Computed values

According to r²SCAN, orthorhombic Ba₃GaGe₃ (space group Imm2, #44) has a calculated band gap of 0.00 eV.
According to r²SCAN, La3Gd5O12 (space group I212121) has an effective density of states in the valence band at 300 K of 2.9e+20 per cm³, a separation of the two highest valence bands in the VBM spin channel of 0.00 eV and an energy spacing ΔE between the α- and β-spin valence-band tops of 0.06 eV.
At the HSE level, triclinic C₁₀H₂₆Cl₂N₆NiO₈ (space group P1̄, #2) shows a calculated smallest valence-to-conduction band separation at the same k-point of 4.63 eV.
Measurements on CaPb3 (Pm-3m) find a volume of 29.25 Å³/atom (diffraction). At the r²SCAN level, cubic CaPb₃ (space group Pm3̄m, #221) shows an atomic volume of 29.7 Å3/atom.
According to r²SCAN, cubic Fe₃AuN (space group Pm3̄m, #221) has an interband contribution to ε_2 at 3 eV of 15 and an interband contribution to ε_2 at 5 eV of 14.
At the r²SCAN level, tetragonal Ta₃Ru₅B₂ (space group P4/mbm, #127) shows a plasma frequency of 2.63 eV, an rms Fermi velocity ⟨v_F²⟩^(1/2) of 5.37 ×10⁵ m/s, an electrical resistivity times electron MFP of 40.9 ×10⁻¹⁶ Ω m², an ω_p,min of 0.83 eV, a max. plasma freq. of 4.40 eV and an electrical resistivity times electron mean free path (ρ·λ) for transport along the best axis of 15.3 ×10⁻¹⁶ Ω m².
At the r²SCAN level, orthorhombic ordered Mg₀.₂₅Cd₀.₇₅O (space group Cmmm, #65) shows a shear modulus of 61.6 GPa, an elastic modulus of 163 GPa, a lateral contraction ratio ν of 0.32, a density of 7.24 g/cm³, a bulk modulus (K) of 151 GPa and a universal anisotropy factor A_U of 0.03.
According to r²SCAN, tetragonal SrPd₉Al₂ (space group I4₁/amd, #141) has a mean Bader charge on strontium atoms of 1.45 e, a mean Bader charge on palladium atoms of -0.59 e and a mean Bader charge on aluminum atoms of 1.93 e.
According to r²SCAN, La2MgS3 (space group P-3m1) has a R at λ = 450 nm of 16 %, a R at λ = 550 nm of 26 %, a R at λ = 633 nm of 46 % and a R at λ = 650 nm of 49 %.
According to r2SCAN+rVV10, C7H3BrFNO3 (space group P21) has a number of 2p electrons per carbon atom in filled states of 2.5, a DOS-weighted average of E − E_VBM over occupied C 2p states of -5.13 eV, a number of 1s electrons per hydrogen atom in filled states of 0.7, a DOS-weighted average of E − E_VBM over occupied H 1s states of -6.01 eV, a number of 2p electrons per oxygen atom in filled states of 4.4 and a DOS-weighted average of E − E_VBM over occupied O 2p states of -3.33 eV.
According to r²SCAN, trigonal LaSb₂O₆ (space group P3̄1m, #162) has a DOS at the Fermi level (SOC included) of 0.25 per eV per atom.
According to r²SCAN, monoclinic Y₂Zr₄Zn₃N₃ (space group C2/c, #15) has a plasma frequency of 2.32 eV, an rms Fermi velocity ⟨v_F²⟩^(1/2) of 3.09 ×10⁵ m/s, an electrical resistivity times electron MFP of 30.9 ×10⁻¹⁶ Ω m², an ω_p,min of 1.35 eV, a max. plasma freq. of 2.69 eV and an electrical resistivity times electron mean free path (ρ·λ) for transport along the best axis of 24.1 ×10⁻¹⁶ Ω m².